First-principles data

Zr2CS2 [P-3m1], (0001) surface by r2SCAN meta-GGA -> surface energy 0.04 J/m2
K2WO4 [C2/m] by G₀W₀@r2SCAN -> least direct gap by G0W0 from r2SCAN 7.56 eV, excess of the least direct gap over the band gap by G0W0 from r2SCAN 0.22 eV
SrSc8Mg23 [P4/mmm], (111) slab by r2SCAN meta-GGA -> surface energy 0.93 J/m2
NiNb3F18 [P-3c1] by r2SCAN+rVV10 -> net moment 0.05 μB/atom
SrAgSF [P4/nmm] by r2SCAN+rVV10 -> calculated least direct gap 1.70 eV
CuMo2SbO8 [C2/c] by HSE06 hybrid DFT -> calculated band gap 1.53 eV
LaTi3VN5 [Pmmn], (001) slab by r2SCAN meta-GGA -> work function 2.00 eV
Ti3ZnGa8 [P4/mmm] by r2SCAN meta-GGA -> net moment 0.00 μB/atom
W2TeS3 [P3m1] by HSE06 hybrid DFT -> calculated band gap 0.85 eV
Sc2Hf5NbN8 [P63/mmc] by r2SCAN meta-GGA -> calculated band gap 0.00 eV
Ca2InThTe4 [I4/mmm], (105) surface by r2SCAN+rVV10 (remark: perhaps lowered by a distortion) -> surface energy 0.58 J/m2
Ba2Ir9Al9 [P4/nmm] by r2SCAN+rVV10 -> net moment 0.00 μB/atom
MgHg2CdTe4 [I-42m], neutral Cd vacancy, Cd-rich by r2SCAN+rVV10 -> defect formation energy 2.48 eV
InHf9TaO21 [P-1] by r2SCAN meta-GGA -> density 9.73 g/cm³, energy above competing phases 39 meV/atom, cohesive energy 7.54 eV/atom
FeCu [Cmme] by r2SCAN meta-GGA -> energy of formation 0.07 eV/atom; vs measured: FeCu (alloy, Fm-3m): formation enthalpy = 25.99 kJ/mol (DSC heat of decomposition into Fe and Cu)
Al2SbAs [Pmn21] by the study of doping limits (r2SCAN+rVV10, against HSE06's band edges) -> p-type doping limit above the valence-band top -0.98 eV, n-type doping limit below the conduction-band bottom -0.22 eV
NaHf4N5 [R-3m] by r2SCAN meta-GGA -> net moment 0.00 μB/atom
Sc2Nb2F13 [P-1] by HSE06 hybrid DFT -> calculated band gap 0.66 eV
TiV2Tc2 [R-3m] by r2SCAN meta-GGA -> energy of formation -0.43 eV/atom
Sc2Sn3Cl12 [Pm] by r2SCAN+rVV10 -> density 3.01 g/cm³, energy above competing phases 56 meV/atom, cohesive energy 3.80 eV/atom
IrTl [P4/mmm] by r2SCAN+rVV10 -> calculated band gap 0.00 eV
GdCu16Cd8Sn7Te23S8I [P1] by r2SCAN+rVV10 (remark: the magnetic order is undecided) -> net moment 0.11 μB/atom
CsCdThPSe2 [Cmcm] by r2SCAN+rVV10 -> bulk modulus 30 GPa
NbTe2I2 [C2/m], (11-1) surface by r2SCAN+rVV10 -> surface energy 0.20 J/m2
Cu2Pd8GaRh2Te20Cl3 [P-3m1] by r2SCAN+rVV10 -> net moment 0.00 μB/atom
Ca(N3)2 [Fddd] by r2SCAN meta-GGA -> bulk modulus 52 GPa; vs measured: bulk modulus = 31 GPa
Mn3Al2Sn [P4/mmm] by r2SCAN meta-GGA -> energy of formation -0.14 eV/atom
Mn5GaN2 [Cmmm] by r2SCAN meta-GGA -> bulk modulus 113 GPa
zinc-blende GaN [F-43m] by the study of doping limits (r2SCAN, against HSE06's band edges) -> p-type doping limit above the valence-band top 0.10 eV, n-type doping limit below the conduction-band bottom -1.52 eV
Zr4CoNi3Ge4 [P-43m] by r2SCAN meta-GGA -> calculated band gap 0.00 eV
Ba4Nb6O13 [I4/mmm] by r2SCAN, for its lowest face -> surface energy 0.47 J/m²
Na2LuBiTe4 [Imma], (110) slab by r2SCAN+rVV10 -> surface energy 0.38 J/m2